We ran MACE-MPA-0 (machine-learned potential) on In3PTe2 [I4/mmm] (remark: doubtful: it relaxed to a cell whose proportions differ from the given one's by over 8%) and found that its V/N is 28 A^3/atom.

When wurtzite GaP [P63mc] (-1.5% biaxial strain in the (10-10) plane) is calculated with r2SCAN+D3(BJ)-ATM, the static dielectric constant κ is 11. Experimentally, unstrained GaP (zincblende, F-43m) has a static permittivity of 11 (300 K).

When VWIrPt [Pmmm] is calculated with PBEsol+DMFT, the maximum PM-phase persistent d-shell moment is 0.192 μ_B, the largest instantaneous d-shell moment m_inst is 1.834 μ_B and the m*/m_band is 1.128.

When AgAuCa2 [Amm2] is calculated with HSE06 (remark: doubtful: it includes the strain energy of another functional's geometry), the E_f is -0.5 eV atom⁻¹.

When MoGaSb [I4mm] is calculated with HSE06, the calculated band gap is 0.0 eV.

When CoIr3Sb4Te4 [R3] (+1.2% biaxial strain in the (0001) plane) is calculated with r2SCAN, the lowest optical phonon frequency at Γ (imaginary shown as negative) is 91.69 cm^-1.

We ran mBEEF on SnPtS2Te2 [P3m1] and found that its DOS within ~0.2 eV of EF is 0.239 states/eV per atom.

We ran HSE12 on ZrTaAlC [P63mc] and found that its calculated band gap is 0.0 eV.

When La6O4PbSn [Cmmm] is calculated with HSE06, the V/N is 24 A^3/atom.

We ran WC on Ba2Cu [I4/mmm] (on the lattice of Ba2Ag) and found that its DOS within ~0.2 eV of EF is 1.082 states/eV per atom and its Fermi velocity averaged over the Fermi surface is 3.475 10⁵ m/s.

When CoNiSnZn [F-43m] is calculated with HSE06 (remark: doubtful), the E_f is -0.2 eV atom⁻¹.

We ran r2SCAN on AlAsGaSb [P3m1] (remark: without LO-TO splitting) and found that its highest phonon wavenumber at q = 0 (without LO–TO splitting) is 360 cm^-1.

We ran LDA on FeSc [Pm-3m] and found that its magnetic moment per atom is 0.3 μB per atom.

We ran PBEsol on Cu2NbTa3W2 [Pmm2] and found that its DOS within ~0.2 eV of EF is 0.849 states/eV per atom, its Voigt–Reuss–Hill shear modulus is 64.55 GPa, its E_Hill is 176.4 GPa, its Voigt-Reuss-Hill Poisson ratio ν_VRH is 0.367, its aggregate compressional wave velocity VP is 4.523 km s⁻¹ and its vt (polycrystal) is 2.075 km s⁻¹.

When B6InTi2 [R-3m] is calculated with PET-OMat-S (machine-learned potential) (remark: without LO-TO splitting), the highest phonon wavenumber at q = 0 (without LO–TO splitting) is 899 cm^-1.

When Ge2S4SbScSe [Cm] is calculated with HSE12+SOC, the V/N is 24 A^3/atom.

When HfPt2Au [I4/mmm] (+1% biaxial strain in the (001) plane, other dimensions held) is calculated with HSE06, the lowest optical phonon frequency at Γ (imaginary shown as negative) is 105.0 cm^-1.

When F3Rh [R-3c] is calculated with r2SCAN, the E_f is -1.8 eV atom⁻¹. When F3Rh (R-3c) is measured, the formation enthalpy is -143.6 kcal/mol (298 K).

We ran PBEsol+SOC on A15 Ta3Au [Pm-3n] and found that its DOS within ~0.2 eV of EF is 1.359 states/eV per atom.

We ran SevenNet-0 (machine-learned potential) on L12 ZrAl3 [Pm-3m] (at 3 GPa) and found that its V/N is 17 A^3/atom. When ZrAl3 (I4/mmm) at ambient pressure is measured, the volume is 17.34 Å³/atom (diffraction).

We ran r2SCAN on As3Ga3In2P2 [R3m] and found that its average electron effective mass is 0.05 m0.

We ran HSE06 on Ta3NbMn2 [Fmm2] (remark: doubtful: it relaxed to a cell whose proportions differ from the given one's by over 8%) and found that its DOS within ~0.4 eV of EF is 0.549 states/eV per atom, its highest Γ-point phonon frequency of the simulation cell is 364.3 cm^-1 and its mixing enthalpy with respect to I4/mcm Nb2Mn and I4/mcm Ta2Mn is 240.8 meV atom⁻¹.

We ran r2SCAN on YAgGa2Al [I-4m2] and found that its single-crystal elastic constant C33 is 185.8 GPa, its single-crystal elastic constant C44 is 62.58 GPa, its Voigt-Reuss-Hill Poisson ratio ν_VRH is 0.242, its aggregate compressional wave velocity VP is 5.103 km s⁻¹, its vt (polycrystal) is 2.975 km s⁻¹ and its elastic Debye temperature θD is 368.6 K.

When GeNiTi [F-43m] (on the lattice of TiNiSn) is calculated with rSCAN, the calculated band gap is 0.6 eV.